Calculated properties

compound  symmetry  system  functional  remark  result  observed
4H-tin(IV) sulfide  P63mc  2D form, 4-layer slab  PBEsol+D3(BJ)  doubtful  ionization energy 6.60 eV  SnS2 (P-3m1): ionisation energy = 6.44 eV (single crystal, 300 K, slight surface contamination, possible band bending, XPS)
TiNiCu(110) surface  I4mm  t_film = 6.6 Å  GGA-PBE  -  mean distance to the nearest neighbour 2.492 Å; distance between the film's outermost nuclei 4.468 Å; shortest distance between two atoms 2.408 Å  -
MgO  Fm-3m  neutral O interstitial, 54-atom cell, Mg-rich  SevenNet-0 (machine-learned potential)  -  formation energy 8.02 eV  -
TiGeSi  F222  (110) surface, 4.3 Å film  GGA-PBE  -  mean distance to the nearest neighbour 2.523 Å; distance between the film's outermost nuclei 3.301 Å; shortest distance between two atoms 2.511 Å  -
Sb2STe2  P3m1  neutral point defect V_Te (site 2 of 6), simulation box of 45 atoms  PBE+D3  -  theoretical gap between filled and empty levels 0.000 eV  -
MgGeBr6  R3  2D form, layer number N = 1  PBEsol+D3(BJ)  -  ionization energy 6.93 eV  -
Sc2AlN3  P-3m1  -  GGA-PBE  -  volume 10.5 Å³/atom  -
CoAg(11-20) surface  R-3m  t_film = 5.3 Å  GGA-PBE  -  work function 3.98 eV  -
TiTaW2  Cmm2  -  GGA-PBE  -  density of states within about 0.2 eV of the Fermi level 1.090 states/eV per atom; mean Fermi velocity 3.750 10⁵ m/s  -
ThPd2H2(11-20) surface  P6/mmm  t_film = 4.6 Å  GGA-PBEsol  -  surface energy 1.12 J/m2  -
VCo2NiSi2(100) surface  Pmn21  t_film = 7.3 Å  GGA-PBE  -  surface energy 2.24 J/m2  -
Ga4Al3InSb8  R3m  -  HSE  -  theoretical band gap 1.01 eV  -
LiPd2Sn  Fm-3m  point defect Au_Pd, on 1 of 16 sublattice sites  r²SCAN  -  density of states within about 0.4 eV of the Fermi level 0.369 states/eV per atom  -
Hf2ZrS2Se4  Cm  2D form, layer number N = 1  HSE  -  ionization energy 6.30 eV  -
calcium digermanide(11-20) surface  P-3m1  t_film = 18.3 Å  GGA-PBE  -  mean distance to the nearest neighbour 2.724 Å; distance between the film's outermost nuclei 16.77 Å; shortest distance between two atoms 2.514 Å  -
RuNiAl6(11-20) surface  P-6m2  t_film = 10.4 Å  LDA  -  density of states within about 0.2 eV of the Fermi level 0.312 states/eV per atom  -
Ge2STe(010) surface  Cm  t_film = 8.1 Å  GGA-PBE  -  ionization energy 4.95 eV  -
wurtzite cadmium(II) oxide  -  point defect Ag_Cd, -1% equibiaxial strain parallel to (0001), Ag doping level 12.5%  GGA-PBEsol  -  theoretical gap between filled and empty levels 0.000 eV  -
NiAs-type lanthanum monoiodide(11-20) surface  -  t_film = 9.9 Å  GGA-PBEsol  -  density of states within about 0.2 eV of the Fermi level 0.820 states/eV per atom  -
ZrTi4N5  R-3m  -  r²SCAN  -  lattice constant a 3.045 Å; lattice constant c 37.34 Å  -
potassium fluoride(110) surface  Fm-3m  t_film = 20.6 Å  LDA  -  ionization energy 5.91 eV  KF (Fm-3m): ionisation energy = 10.44 eV (photoelectric threshold)
W2MoSi6(001) surface  C222  t_film = 13.2 Å  vdW-DF-C09  doubtful: it includes the strain energy of another functional's geometry  surface energy 2.52 J/m2  -
InGaAlAs3(010) surface  Imm2  t_film = 10.4 Å  GGA-PBE  -  mean distance to the nearest neighbour 2.513 Å; distance between the film's outermost nuclei 8.993 Å; shortest distance between two atoms 2.441 Å  -
SnGe3Si8  P3m1  neutral Li interstitial, 36-atom cell, from the pure elements  r²SCAN  doubtful: it includes the strain energy of another functional's geometry  formation energy 0.38 eV  -
CdSiMoO6  P312  -  HSE06@PBE  -  theoretical widest gap near the Fermi level 3.639 eV; theoretical gap between filled and empty levels 3.639 eV  -
YSc5N6  P2/m  neutral point defect V_Sc (site 1 of 3), simulation box of 24 atoms  PW91  doubtful: the moment doesn't fit the electron count, so bands are partly filled on this k-mesh  net spin moment of the cell 0.626 μB; largest spin moment on one atom 0.104 μB  -
PbZrO3  Amm2  -  GGA-PBE  -  lattice constant a 4.163 Å; lattice constant b 5.925 Å; lattice constant c 6.082 Å; density 7.670 g/cm³; mean distance to the nearest neighbour 2.110 Å; mean distance from Zr to its 6 nearest neighbours 2.124 Å  a = 4.134, b = 5.89, c = 5.897 Å (diffraction, on the paper's own axes); PbZrO3 (Pbam): density = 8.3 g/cm³
GeSb2SeTe3  R3m  2D form, layer number N = 1  HSE06@PBE  doubtful  electron affinity 3.89 eV  -
MoCrSi2(001) surface  P21  t_film = 4.7 Å  r²SCAN  -  surface energy 2.21 J/m2  -
FeNiSi4(11-20) surface  R-3m  t_film = 3.8 Å  GGA-PBEsol  doubtful  work function 4.70 eV  -
Al5P3N2(11-20) surface  R3m  t_film = 7.2 Å  GGA-PBE  -  surface energy 0.44 J/m2  -
palladium(001) surface  Fm-3m  t_film = 9.7 Å  GGA-PBEsol  -  mean distance to the nearest neighbour 2.719 Å; distance between the film's outermost nuclei 7.667 Å; shortest distance between two atoms 2.716 Å  -